MgSnSi2O6 in C2/c, (001) surface, 10.3 Å film / HISS (remark: doubtful: it includes the strain energy of another functional's geometry) / surface energy γ: 0.7 J/m²
AgZn2TlS4 in No. 121 / DFT-HSE06 / cell volume per atom: 23 Å³ per atom
Ti5Al2N3 in R-3m, Hf substituting for Ti (site 2 of 3), 1 in 20 / DFT-HSE06 / average DOS within approximately ±0.4 eV of the Fermi level: 0.350 states/eV per atom
Ti4FeRh in No. 123, (110) slab, 4.2-Å-thick slab / vdW-DF2 / E_vac − EF: 4.4 eV
AuAg4Sn, (010) film, about 9 Å thick (on the ordered crystal's own axes), with In for the outermost Sn / DFT-HSE06 / E_vac − EF: 4.0 eV
SrFeB in No. 129 / DFT-PBEsol / length of lattice vector a: 3.693 Å / c-axis length: 8.661 Å / density: 4.338 g cm⁻³ / average nearest-neighbor distance: 2.339 Å / shortest interatomic contact: 1.976 Å
UNi2As2 in No. 129, (100) slab, 6.2-Å-thick slab / DFT-PBEsol / average nearest-neighbor distance: 2.415 Å / geometric slab thickness excluding atomic radii: 4.798 Å / shortest interatomic contact: 2.262 Å
SrMgO2 in No. 152 / HSEsol / B0: 99 GPa
Ti3Pt2NiAl3 in P-62m / OFR2 / average DOS within approximately ±0.4 eV of the Fermi level: 0.614 states/eV per atom
titanium orthosilicate in No. 109 / AM05 / CBM effective mass: 1.91 mₑ
Ba2CaTaO6 in No. 12 / DFT-PBEsol / average DOS within approximately ±0.4 eV of the Fermi level: 0.888 states/eV per atom
Pd5Ni2 in No. 139, (100) slab, 6.7-Å-thick slab / DFT-PBEsol / average nearest-neighbor distance: 2.523 Å / geometric slab thickness excluding atomic radii: 5.349 Å / shortest interatomic contact: 2.319 Å
Ca2Pt4CuSi3 in No. 115, neutral Ca-on-Si antisite defect (Ca(Si)) (4-fold site), relative to the pure elements, supercell of 30 atoms / DFT-PBEsol / E_f: 1.0 eV
Sr2Ca in No. 139, (110) slab, 14.5-Å-thick slab / DFT-r2SCAN / E_vac − EF: 2.6 eV
YNiCuZn in No. 160, (11-20) slab, 6.2-Å-thick slab / DFT-HSE06 (remark: doubtful: it includes the strain energy of another functional's geometry) / surface energy γ: 1.3 J/m²
Au3In3BiSb2 in P3m1, Hg substituting for Au (next to 4 In and 4 Sb), 1 in 12 / DFT-PBEsol (remark: doubtful) / substitutional energy: 0.7 eV
wurtz-stannite MgCu2SiS4, Mo substitutional on Mg (Mo(Mg)), sublattice concentration 1/4 / AM05 (remark: doubtful: it includes the strain energy of another functional's geometry) / substitutional energy: 4.4 eV
Ga6PAs5 in No. 5, (100) slab, 17.9-Å-thick slab / DFT (LDA) / ionization potential: 5.0 eV
TlSe-type thallium indium ditelluride, (101) slab, 5.4-Å-thick slab / DFT (LDA) / calculated Eg: 0.8 eV [experiment: bulk TlInTe2 (I4/mcm): band gap = 0.86 eV (indirect)]
Ti5Ru6Zn in No. 71, neutral vacancy on the Ru sublattice (V(Ru)) (next to 6 Ru, 6 Ti and 2 Zn), relative to the pure elements, supercell of 24 atoms / PET-OMat-S (machine-learned potential) / E_f: 2.1 eV
CuSn2As3 in No. 9 / DFT-PBEsol / G_VRH: 26.92 GPa / Young's modulus E in the Hill approximation: 70.67 GPa / Poisson's ratio from the Hill-averaged bulk and shear moduli: 0.312 / polycrystalline longitudinal sound velocity: 4.139 km/s / aggregate shear-wave velocity VS: 2.162 km/s / θD from the mean sound velocity: 245.4 K
Zn2Sn2GeO8 in No. 12, (100) slab, 10.4-Å-thick slab / HSE06@PBE / calculated Eg: 3.6 eV
LaZrNi2Ge2 in No. 164, neutral vacancy on the Ni sublattice (V(Ni)), relative to the pure elements, supercell of 24 atoms / PET-OMat-S (machine-learned potential) / E_f: 1.1 eV
ScTiCu4Al2 in No. 123, neutral vacancy on the Sc sublattice (V(Sc)), 32 atoms per supercell / DFT-r2SCAN / average outward displacement of the defect's nearest neighbors: -0.111 Å / maximum host-atom displacement: 0.192 Å
B2 barium telluride / MS-PBEl / cell volume per atom: 39 Å³ per atom [experiment: BaTe (Fm-3m): volume = 42.62 Å³/atom (diffraction)]
YNiGa2 in No. 63, (001) slab, 13.1-Å-thick slab / DFT-PBEsol / surface energy γ: 1.7 J/m²
HfNbNiSi2 in No. 12, Mn substitutional on Ni (Mn(Ni)), sublattice concentration 1/6 / DFT-PBEsol / average DOS within approximately ±0.4 eV of the Fermi level: 0.530 states/eV per atom
CaMgZn2Al in No. 119, (100) slab, 8.4-Å-thick slab / DFT (LDA) (remark: doubtful: it includes the strain energy of another functional's geometry) / surface energy γ: 1.0 J/m²
RuRh3 in I4/mmm, (100) surface, 3.8 Å film / DFT-HSE06 (remark: doubtful: it includes the strain energy of another functional's geometry) / surface energy γ: 2.7 J/m²
V8AlGe2 in No. 12 / DFT-PBEsol / length of lattice vector a: 12.38 Å / b lattice parameter: 4.219 Å / c-axis length: 6.437 Å / density: 6.569 g cm⁻³ / average nearest-neighbor distance: 2.477 Å / β (conventional cell): 119.4 deg
Zr3CoNi2Al3, (10-10)-oriented film, film thickness ~12 Å, plane indexed on the ordered lattice, Pd replacing the outermost Ni atoms / optB88-vdW / E_vac − EF: 3.5 eV
MgLa2Y in No. 119, (100) slab, 12.3-Å-thick slab / DFT-PBEsol / average DOS within approximately ±0.2 eV of the Fermi level: 1.434 states/eV per atom